Calculated properties

1. (010)-oriented monoclinic Sc2PtSn surface [P2_1/m, monoclinic], 4.4-Å-thick slab: HSE06 calculated E_g^dir 0.213 eV
2. orthorhombic ZrSnS4 [Pmn2_1, orthorhombic], two-dimensional crystal, 1 layer thick: HSE06 calculated E_g^dir 1.822 eV, harmonic mean of the directional hole effective masses 0.354 m_0
3. (010)-oriented orthorhombic Na3Sr2CaSb2Bi surface [Amm2, orthorhombic], 7.0-Å-thick slab: HISS calculated E_g^dir 0.759 eV
4. monoclinic HfSnPtSe6 [Cm, monoclinic], two-dimensional crystal, 2 layers thick: r²SCAN+D3(BJ) calculated E_g^dir 1.335 eV
5. (100)-oriented orthorhombic BaCaCdAs2 surface [Cmc2_1, orthorhombic], 8.8-Å-thick slab: TM calculated E_g^dir 0.803 eV
6. (11-20)-oriented rhombohedral HgInPSe surface [R3m, rhombohedral], 10.5-Å-thick slab: HSE06 calculated E_g^dir 1.453 eV
7. (110)-oriented rocksalt lead polonide surface, 9.3-Å-thick slab: HSE06 calculated E_g^dir 1.115 eV
8. (100)-oriented tetragonal ordered Cd0.6Zn0.4Te surface [I-4m2, tetragonal], 4.5-Å-thick slab: HISS calculated E_g^dir 3.092 eV [measured: Cd0.6Zn0.4Te (alloy, F-43m): band gap 1.84 eV (film, 4.5 K, exciton photoluminescence plus binding energy)]
9. monoclinic SnSe (tin selenide) [P2_1/m, monoclinic]: GGA-PBEsol calculated E_g^dir 0.628 eV [measured: SnSe (orthorhombic layered Pmcn, Pnma): smallest direct gap 1.05 eV (300 K, polarised white-light reflection/transmission)]
10. Cs2ThI6 [P-3m1], (10-10) surface, 21.7 Å film: r²SCAN+rVV10 calculated E_g^dir 3.469 eV
11. (110)-oriented tetragonal CdSnSb2 surface [I-42d, tetragonal], 13.8-Å-thick slab: HSE06 calculated E_g^dir 0.920 eV
12. (100)-oriented orthorhombic Cs2NiPo2 surface [Immm, orthorhombic], 7.9-Å-thick slab: HISS calculated E_g^dir 0.879 eV
13. rhombohedral Na2HfI6 [R-3, rhombohedral]: rev-vdW-DF2 calculated E_g^dir 2.153 eV
14. trigonal SbSeCl [P3m1, trigonal]: GW (G₀W₀@PBE) calculated E_g^dir 1.508 eV
15. VTe2H [R3m], sheet, 3 layers: LDA calculated E_g^dir 1.108 eV
16. (100)-oriented orthorhombic ordered In0.5Ga0.5Sb surface [Pmn2_1, orthorhombic], 11.1-Å-thick slab: HSE06 calculated E_g^dir 1.136 eV [measured: bulk In0.5Ga0.5Sb (alloy, F-43m): band gap 0.43 eV]